Calculated properties

Cd<sub>2</sub>HgSe<sub>5</sub>Zn<sub>2</sub> in R3m, on the lattice of Cd2HgZn2S5
functional: GAM
calculated band gap: 0.52 eV

reidite (O<sub>4</sub>SiZr), at 10 GPa
functional: PBEsol
lowest optical phonon at the zone centre (negative if imaginary): 206.2 cm⁻¹
mean electronic relative permittivity: 4.566
long-wavelength refractive index (mean over directions): 2.137
birefringence (extraordinary less ordinary index): -0.007
experimental value: O4SiZr (phase not stated) at ambient pressure: electronic permittivity 3.8 (from refractive index squared); O4SiZr (zircon, I41/amd) at ambient pressure: refractive index 1.95 (at 589 nm), size of the birefringence 0.058 (at 589 nm, normal (non-metamict) zircon)

Heusler Co<sub>2</sub>MnSi, -0.5% biaxial strain in the (001) plane
functional: HSE06
volume: 10.9 Å³/atom
experimental value: unstrained Co2MnSi (Fm-3m): volume 11.09 Å³/atom (diffraction)

Co3AlNi2 in P3m1
functional: PBEsol
lowest optical phonon at the zone centre (negative if imaginary): 86.74 cm⁻¹

Cd<sub>2</sub>HgSe<sub>6</sub>Zn<sub>3</sub> in P3m1, on the lattice of Cd2HgZn3S6
functional: HSE06
calculated band gap: 1.61 eV

bixbyite In2O3 in Ia-3, +2.4% biaxial strain in the (001) plane, other dimensions held
functional: r²SCAN+D4
mean electronic relative permittivity: 4.502
long-wavelength refractive index (mean over directions): 2.122
experimental value: unstrained In2O3 (Ia-3): electronic permittivity 3.95, refractive index 1.95 (at 1250 nm)

CuLuS<sub>3</sub>Sn in P2<sub>1</sub>/m
functional: PBEsol
mean electron effective mass: 0.44 m_e

LaO<sub>4</sub>Y in P1, +3% biaxial strain in the (010) plane
functional: PBEsol
energy relative to the unstrained cell: 13.57 meV/atom
mean in-plane stress, positive in tension: 4.972 GPa

MgTe<sub>2</sub>Zn in P-4m2, -0.75% biaxial strain in the (001) plane
functional: PBEsol
static dielectric constant: 9.6

AuPd<sub>2</sub>V in P4/mmm, +1.5% uniaxial strain along [100]
functional: SevenNet-0 (machine-learned potential)
volume: 15.4 Å³/atom

Ba<sub>2</sub>STe in P4/mmm
functional: r²SCAN+rVV10
calculated band gap: 2.05 eV

CdGe<sub>4</sub>Mg in P2/m
functional: HSE06
calculated band gap: 0.00 eV

Ba<sub>2</sub>GaO<sub>6</sub>V in Fm-3m
functional: PBEsol
shear modulus (Hill average): 95.58 GPa
Young's modulus (Hill average): 241.2 GPa
elastic constant C11: 256.2 GPa
elastic constant C12: 125.0 GPa
elastic constant C44: 123.0 GPa

As<sub>2</sub>Se<sub>3</sub> in P-3m1, +1.6% biaxial strain in the (0001) plane
functional: r²SCAN+D3(BJ)
calculated smallest direct gap: 0.586 eV
experimental value: unstrained As2Se3 (phase not stated): smallest direct gap 2.2 eV (single crystal, optical absorption and photoconduction)

Mo3Mn3Ir3Si2Ge in Imm2
functional: SOGGA
remark: doubtful
formation energy: -0.37 eV/atom

Ag<sub>2</sub>Cu<sub>2</sub>SbSn in P4mm
functional: r2SCAN
formation energy: 0.11 eV/atom

CoPtF6 in R-3, -0.8% biaxial strain in the (10-10) plane
functional: r2SCAN
largest spin moment on one atom: 2.687 μB
energy relative to the unstrained cell: 0.426 meV/atom
mean in-plane stress, positive in tension: -0.693 GPa

AlSb, -2% biaxial strain in the (111) plane
functional: PET-OMat-S+D3(BJ) (machine-learned potential)
energy relative to the unstrained cell: 8.591 meV/atom
mean in-plane stress, positive in tension: -2.441 GPa

BaCaSr<sub>2</sub>Te<sub>4</sub> in Cmmm
functional: HSE06
volume: 37.7 Å³/atom

Cl<sub>2</sub>F<sub>2</sub>La<sub>2</sub>Se in R-3m, +2.4% uniaxial strain along [1-100], other dimensions held
functional: PET-MAD-S 1.6+D3(BJ) (machine-learned potential)
lowest optical phonon at the zone centre (negative if imaginary): 49.43 cm⁻¹

AlGa<sub>3</sub>P<sub>2</sub>Sb<sub>2</sub> in Cmm2, +4.5% uniaxial strain along [001]
functional: B3LYP
volume: 26.0 Å³/atom

Se<sub>4</sub>Sr in C2/c
functional: HISS
volume: 28.9 Å³/atom

AlB<sub>4</sub>N<sub>5</sub> in Imm2, at 3 GPa
functional: PBEsol
lowest optical phonon at the zone centre (negative if imaginary): 292.2 cm⁻¹
mean lattice thermal conductivity at 300 K: 211.6 W/(m K)
mean lattice thermal conductivity at 300 K with a single isotope of each element: 240.5 W/(m K)

Li2S in Pnma
functional: PBEsol
formation energy: -1.32 eV/atom
experimental value: Li2S (Fm-3m): formation enthalpy -446.6 kJ/mol (298 K)

Ge₂SSeTe₂ in C2, no. 5, on the lattice of Sn2SSeTe2
functional: B1WC
calculated band gap: 1.17 eV

In2Ga2Sb3As in C2
functional: optB88-vdW
remark: doubtful: it includes the strain energy of another functional's geometry
formation energy: -0.14 eV/atom

In<sub>4</sub>NPSb<sub>2</sub> in I-4
functional: PBEsol
bulk modulus: 63 GPa

Ni2In3 in P-3m1
functional: LDA (VWN)
density of states within about 0.2 eV of the Fermi level: 0.338 states/eV per atom

AuHgPd<sub>4</sub>Zr<sub>2</sub> in Cmmm
functional: HSE06
formation energy: -0.78 eV/atom

AsMg<sub>2</sub>SbSr in P3m1, on the lattice of CaMg2AsSb
functional: r2SCAN
mean distance to the nearest neighbour: 2.785 Å
mean distance from the Sr site to its 6 nearest neighbours: 3.213 Å

Ba<sub>4</sub>SSe<sub>3</sub> in Cmmm, +2.4% biaxial strain in the (100) plane
functional: PBEsol
remark: without LO-TO splitting
highest zone-center phonon frequency: 170 cm-1

Lu2Sn2O7 in Fd-3m
functional: PBEsol
lowest optical phonon at the zone centre (negative if imaginary): 55.03 cm⁻¹
mean electronic relative permittivity: 4.499
long-wavelength refractive index (mean over directions): 2.121
birefringence (extraordinary less ordinary index): 0.000